DFT results

LDA run on cobalt platinum silicide Co3PtSi4 (R3) finished: mean density of states in a window of roughly ±0.2 eV centred on E_F = 0.428 states/eV per atom
GFN1-xTB (tight binding) run on TiO2(B) (C2/m), [001] axis strained uniaxially by +1.5% finished: average volume per atom = 11 A^3/atom; vs lab value: unstrained TiO2 (P42/mnm): volume = 10.41 Å³/atom (diffraction)
HISS run on Ni-Au-Zn-Cu compound Ni6Au3Zn2Cu (C2/m) (remark: doubtful: the cell isn't fully relaxed) finished: computed E_gap = 0.0 eV
PBEsol run on InGaAl3Sb5 (Imm2) finished: aggregate compressional wave velocity V_P = 4.258 km s⁻¹, polycrystalline transverse sound velocity = 2.382 km s⁻¹, elastic Debye temperature θ_D = 253.9 K
HISS run on Sr-In-Ag-Pd compound SrIn4AgPd2 (Immm) finished: computed E_gap = 0.0 eV
r2SCAN run on Ga3B4P7 (I-4m2), -3% biaxial strain parallel to (100) finished: c-axis length = 34.43 Å, D_calc = 3.877 g cm⁻³, ⟨d_NN⟩ = 2.050 Å, shortest B nearest-neighbour distance = 1.984 Å, longest B bond length in the first coordination shell = 2.041 Å, strain along the (100) plane normal = 1.425 %
PBEsol run on V-Pd-Ag compound VPd2Ag (P4/mmm) finished: mean density of states in a window of roughly ±0.2 eV centred on E_F = 0.929 states/eV per atom, average v_F = 3.396 10⁵ m/s, Voigt–Reuss–Hill shear modulus = 67.36 GPa, modulus of elasticity (Hill average) = 179.5 GPa, elastic stiffness coefficient c11 = 300.7 GPa, elastic stiffness coefficient c12 = 95.58 GPa
HSE06 run on GeCu2O4 (C2/c), [100] axis strained uniaxially by +2.4% finished: computed E_gap = 3.2 eV
r2SCAN run on BaAgSeF (P4/nmm) finished: average volume per atom = 22 A^3/atom
HSE06 run on Rb-K-Au-Bi compound Rb2KAu3Bi2 (R-3m), under an applied pressure of 2 GPa finished: average volume per atom = 32 A^3/atom
optB88-vdW run on MgCd3STe3 (Pm) finished: computed direct band gap = 0.440 eV
PBEsol run on Y-Ti-Al compound YTi2Al6 (P6/mmm) finished: elastic stiffness coefficient c33 = 150.0 GPa, elastic stiffness coefficient c44 = 75.22 GPa, Hill-averaged Poisson ratio = 0.227, aggregate compressional wave velocity V_P = 7.114 km s⁻¹, polycrystalline transverse sound velocity = 4.228 km s⁻¹, elastic Debye temperature θ_D = 539.0 K
Stillinger-Weber (force field) run on cadmium mercury zinc selenide Cd3HgZn2Se6 (Cm) finished: average volume per atom = 26 A^3/atom
r2SCAN run on MgCdZn2S4 (Cm), +0.8% biaxial strain in the (001) plane finished: lowest optical phonon frequency at Γ (imaginary shown as negative) = 58.32 cm-1, orientationally averaged electronic relative permittivity ε_r,∞ = 4.986, n_∞ (orientational average) = 2.233
HISS+SOC run on L12 TaRh3, +2.4% strain along [001], no Poisson relaxation finished: computed E_gap = 0.0 eV
HSE06 run on MgPd2Sn (Fm-3m) finished: average volume per atom = 17 A^3/atom
optPBE-vdW run on SrAl4S7 (C2/c) (remark: doubtful) finished: m_h* (harmonic average over directions) = 1.033 m_e
r²SCAN+D4 run on orthorhombic LaGaO3 (Pnma), +1.5% biaxial strain in the (001) plane finished: computed E_gap = 4.3 eV; vs lab value: unstrained LaGaO3 (Pnma): band gap = 4.4 eV
PBEsol run on Lu-Y-Pd-Al compound LuYPd4Al2 (P-6m2) finished: bulk modulus B = 121 GPa
r2SCAN run on Nb-Pb compound Nb5Pb (Cmmm) finished: D_calc = 9.851 g cm⁻³, ⟨d_NN⟩ = 2.845 Å, unit-cell parameter a = 4.678 Å, unit-cell edge length b = 13.83 Å, c-axis length = 3.500 Å, average Pb-site bond length (14 nearest neighbors) = 3.122 Å
PBEsol run on ω-Mo finished: lowest optical phonon frequency at Γ (imaginary shown as negative) = -205.3 cm-1
HSE06 run on Sc3Ru2Al (P4/mmm) (remark: without LO-TO splitting) finished: maximum zone-center phonon frequency (no LO-TO splitting) = 346 cm-1
TM run on scandium indium gallium nitride ScInGaN3 (P3m1), [0001] axis strained uniaxially by +1.5% finished: strain-induced change in total energy = 2.521 meV/atom, longitudinal stress in uniaxial tension (+) or compression (−) = 5.280 GPa
PBEsol run on Rb2SnCl2I4 (C2/m) finished: ΔH_f = -1.2 eV atom⁻¹